monoclinic hafnium zirconium titanium silicide (HfZr<sub>2</sub>TiSi<sub>4</sub>) (#6) by DFT-r2SCAN => E<sub>form</sub> -0.89 eV per atom
InGe2NbO8 (I-4m2) by DFT-PBEsol => E<sub>form</sub> -1.92 eV per atom
trigonal Ta<sub>3</sub>Pb<sub>3</sub>Se<sub>4</sub>S<sub>2</sub> (#150) by DFT-PBE => E<sub>form</sub> -0.76 eV per atom
Sb2BiBrI2 (P21) by PET-MAD-S 1.6+D3(BJ) (machine-learned potential) (remark: doubtful: it relaxed to a cell whose proportions differ from the given one's by over 8%) => E<sub>form</sub> -0.33 eV per atom
monoclinic Sc<sub>2</sub>GeSiO<sub>7</sub> (#8) by DFT-PBE => E<sub>form</sub> -2.83 eV per atom
monoclinic scandium indium gallium nitride (Sc<sub>3</sub>InGa<sub>2</sub>N<sub>6</sub>) (#10) by DFT-r2SCAN (remark: doubtful: it includes the strain energy of another functional's geometry) => E<sub>form</sub> -1.09 eV per atom
orthorhombic CrCS (#31) by WC (remark: doubtful: it includes the strain energy of another functional's geometry) => E<sub>form</sub> 0.19 eV per atom
tetragonal Mn<sub>2</sub>FeNi intermetallic (#123) by DFT-PBEsol => E<sub>form</sub> 0.09 eV per atom
monoclinic InGaSeTe (#6) by PET-OMat-S+D3(BJ) (machine-learned potential) => E<sub>form</sub> -0.38 eV per atom
tetragonal InBiGaAlSb<sub>4</sub> (#82) by DFT-PBEsol => E<sub>form</sub> 0.06 eV per atom
trigonal CdHgSSe (#156) by SCAN (remark: doubtful: it includes the strain energy of another functional's geometry) => E<sub>form</sub> -0.44 eV per atom
orthorhombic RuNi<sub>3</sub> intermetallic (#59) by PET-OMat-S (machine-learned potential) => E<sub>form</sub> 0.11 eV per atom
monoclinic ZnCd intermetallic (#12) by MACE-MPA-0 (machine-learned potential) => E<sub>form</sub> 0.05 eV per atom
Mg2CdZn3O6 (Cm) by r2SCAN+D3(BJ)-ATM => E<sub>form</sub> -1.96 eV per atom
A15 triniobium aluminide (#223) by rVV10 (remark: doubtful: it includes the strain energy of another functional's geometry) => E<sub>form</sub> -0.17 eV per atom; vs experiment: formation enthalpy -77 kJ/mol (powder, 298 K, Knudsen effusion vapour pressure)
Na2Li2Ta3NbO12 (R3) by DFT (LDA) => E<sub>form</sub> -2.93 eV per atom